[DFT (PBEsol)] Mn2Co5Ni (P4/mmm) (remark: doubtful): density ρ = 9.524 g/cm^3, average nearest-neighbor distance = 2.399 angstrom, unit cell dimension a = 2.421 angstrom, unit cell dimension c = 13.78 angstrom, average distance from the Mn site to its 12 nearest neighbors = 2.410 angstrom
[DFT (PBEsol)] Hg2ZnTe3 (C2), +2% biaxial strain in the (100) plane, other dimensions held: lowest optical phonon frequency at Γ (imaginary shown as negative) = 23.59 1/cm
[DFT (r2SCAN)] SnSi2Ge3 (Imm2), -1% uniaxial strain along [001] (remark: without LO-TO splitting): top zone-centre optical mode = 407 1/cm
[DFT (LDA)] boron nitride (BN) (P-6m2) (remark: without LO-TO splitting): top zone-centre optical mode = 1395 1/cm [experimental value: BN (hexagonal, AA' stacking, P63/mmc): highest zone-centre phonon = 1366 cm⁻¹ (Raman spectroscopy)]
[PBE+D3] CdZnSe2 (P3m1): lowest optical phonon frequency at Γ (imaginary shown as negative) = 38.06 1/cm
[hybrid DFT (HSE06)] cubic BaTiO3 (Pm-3m): computed band gap Eg = 3.15 eV [experimental value: band gap = 3.41 eV (thermal gap from high-temperature equilibrium conductivity (above 600 C), conductivity minimum vs PO2)]
[SevenNet-l3i5 (machine-learned potential)] PbAl2SnO6 (R32) (remark: without LO-TO splitting): top zone-centre optical mode = 750 1/cm
[LAK] In3GaTeSe3 (P3m1): electron effective mass = 0.12 m0